Computed values

r2SCAN predicts that cubic AgIrO₃ in Fd3̄m, No. 227 has a ΔE_f of -0.61 eV atom⁻¹.

r2SCAN predicts that cubic V₃Ga₂N in P4₁32, No. 213 has a ΔE_f of -0.69 eV atom⁻¹.

r2SCAN predicts that trigonal Li₄Ta₄O₉ in P3̄1m, No. 162 has a ΔE_f of -2.65 eV atom⁻¹.

r2SCAN gives monoclinic Fe₆Ga₅ in C2/m, No. 12 a ΔE_f of -0.11 eV atom⁻¹.

r2SCAN+rVV10 predicts that Ca2Ag4Sn3GeCl16 in P1 has a ΔE_f of -1.33 eV atom⁻¹.

r2SCAN gives MgPd2Al in Fm-3m a ΔE_f of -0.83 eV atom⁻¹.

r2SCAN predicts that tetragonal Ni₂Ir₃Pt₃ in P4/mmm, No. 123 has a ΔE_f of -0.04 eV atom⁻¹.

r2SCAN+rVV10 gives monoclinic W₃Te₄Se₂ in C2/c, No. 15 a ΔE_f of -0.25 eV atom⁻¹.

r2SCAN gives trigonal BaCaCdGa₂GeO₈ in P3, No. 143 a ΔE_f of -2.27 eV atom⁻¹.

r2SCAN gives CsLaCu4As4 in P4/mmm a ΔE_f of -0.53 eV atom⁻¹.

r2SCAN+rVV10 gives cubic RaB₆ in Pm3̄m, No. 221 a ΔE_f of -0.42 eV atom⁻¹.

r2SCAN+rVV10 predicts that monoclinic GdMgZn₂N₁₆H₃₂Cl₈ in C2/m, No. 12 has a ΔE_f of -0.55 eV atom⁻¹.

When SiC (F-43m) is measured, the formation enthalpy is -73.1 kJ/mol (give or take 0.033, at 298 K). r2SCAN predicts that hexagonal carborundum in P6₃mc, No. 186 has a ΔE_f of -0.26 eV atom⁻¹.

r2SCAN+rVV10 predicts that hexagonal KNbO₂ in P6₃/mmc, No. 194 has a ΔE_f of -2.39 eV atom⁻¹.

r2SCAN gives monoclinic Cs₂HfO₂(O₂) in C2/c, No. 15 a ΔE_f of -2.36 eV atom⁻¹.

r2SCAN predicts that rhombohedral LiMgTiSbO₆ in R3, No. 146 has a ΔE_f of -2.51 eV atom⁻¹.